DFT results

Calculations on rhombohedral WSeO6 [R-3, No. 148] with EV93 yield a mh* (harmonic average over directions) of 2.473 m0.
Calculations on neutral Al on the Fe site in tetragonal FeCo3Al2 [P4/mmm, No. 123] (cell size N_atoms = 24) with DFT (r2SCAN) yield an avg. 1NN radial relaxation around the defect (+ outward, − inward) of 0.024 Å and a largest atomic shift in the host crystal of 0.024 Å.
Calculations on GaAl5 [P-3m1] with PET-OMat-S (machine-learned potential) yield a formation energy from the elements of 0.02 eV/atom.
Calculations on BaSb2O4 [C2/m] with rev-vdW-DF2 yield a cell volume per atom of 20.6 Å³/atom.
Calculations on a Nb-for-Mo substitution in tetragonal La2MoO5 [I4/m, No. 87] (1 out of 4) with hybrid DFT (HSE06) yield a theoretical max. energy gap near EF of 1.078 eV and a theoretical energy separation between the highest filled and lowest empty states of 0.000 eV.
With SOGGA11, we obtain for FeSi-type CoSi a theoretical energy separation between the highest filled and lowest empty states of 0.000 eV.
Calculations on cubic Mo [Pm-3n, No. 223] with DFT (r2SCAN) yield a density of electronic states g(E) within roughly 0.2 eV on either side of the Fermi level of 0.515 states/eV per atom.
With DFT (r2SCAN), we obtain for neutral In on the S site in cubic Sc3InS [Pm-3m, No. 221] (cell size N_atoms = 40) an avg. 1NN radial relaxation around the defect (+ outward, − inward) of 0.111 Å and a largest atomic shift in the host crystal of 0.111 Å.
Calculations on the (0001) facet of rhombohedral Mg3V2O8 [R-3m, No. 166] (9.1-Å-thick slab) with TASK yield an EA of 5.17 eV.
Calculations on the (111) facet of cubic Cs2CeCl6 [Fm-3m, No. 225] (6.1-Å-thick slab) with optB88-vdW yield a surface energy γ of 0.18 J/m².
Calculations on a F-for-O substitution (site 2 of 4) in monoclinic Ba2CoSi2O7 (1 out of 28) with DFT (PBEsol) (remark: doubtful) yield a theoretical max. energy gap near EF of 0.359 eV.
Calculations on trigonal FePb2C6N6 [P-3, No. 147] with r²SCAN+rVV10 yield a unit cell dimension a of 7.120 Å, a cell parameter along the c axis of 5.270 Å, a calculated density of 4.495 g/cm³, an average nearest-neighbor distance of 1.386 Å and an average spacing between neighboring layers of 5.270 Å. As measured, it has a = 7.135, c = 5.453 Å (Rietveld refinement of X-ray and neutron powder diffraction).
Calculations on the (100) facet of tetragonal FeCo3 [I4/mmm, No. 139] (7.0-Å-thick slab) with hybrid DFT (HSE06) yield a theoretical energy gap of 0.00 eV.
Calculations on tetragonal YNb2Ru3 [P4/mmm, No. 123] with DFT (PBEsol) yield a formation energy from the elements of -0.27 eV/atom.
With hybrid DFT (HSE06), we obtain for tetragonal Pt2PdAl [P4/mbm, No. 127] (remark: doubtful: the cells may differ in a second way, such as a distortion that only some of them made, so their differences needn't come from the stated change) a density of electronic states g(E) within roughly 0.4 eV on either side of the Fermi level of 0.435 states/eV per atom.
Calculations on Hf substituting for Pd in PdSe2 [Pa-3] (1 in 8) with HSEsol yield a density of electronic states g(E) within roughly 0.4 eV on either side of the Fermi level of 0.467 states/eV per atom.